Simulation summary

GGA-PBE run on Pd6Ge2Si in P-6, +2.25% shear strain between [0001] and [11-20] finished: density of states within about 0.2 eV of the Fermi energy = 0.225 states/eV per atom, strain energy = 1.799 meV per atom, shearing stress (τ) = 1.724 GPa
RPBE run on Cd6S5Se in Cm finished: directional harmonic mean hole mass ⟨1/mh*⟩⁻¹ = 0.348 m₀
MACE-MPA-0 (machine-learned potential) run on RbO in Fm-3m finished: energy relative to the P-62m phase = 366.9 meV per atom
GGA-PBE run on Ag2InGaO4 in P-6m2 finished: GH = 34.35 GPa, E_VRH = 93.99 GPa, elastic constant C11 = 167.1 GPa, elastic constant C12 = 76.92 GPa, elastic constant C13 = 72.90 GPa
GGA-PBEsol run on Sn7Ge3Si6 in Pm finished: mean atomic volume = 26.4 Å3/atom
GFN1-xTB (tight binding) run on SnGe in C2/m, biaxially strained by +2.25% in the (001) plane, cell otherwise fixed finished: lowest optical phonon frequency at Γ (imaginary shown as negative) = 25.70 cm⁻¹
GFN1-xTB (tight binding) run on Rh in Fm-3m, at 15 GPa finished: mean atomic volume = 13.3 Å3/atom; vs expt.: Rh (Fm-3m) at ambient pressure: volume = 13.75 Å³/atom (diffraction)
GGA-PBEsol run on Sr2ZrHfO6 in Amm2, at 6 GPa finished: computed smallest direct gap = 3.825 eV